{"formula": "orthorhombic SbTaO₄", "sg": "Cmmm, orthorhombic", "xc": "PBEsol", "calculated direct band gap [eV]": 0.968, "observed": "SbTaO4 (Pna21): band gap 3.7 eV (powder, diffuse reflectance)"}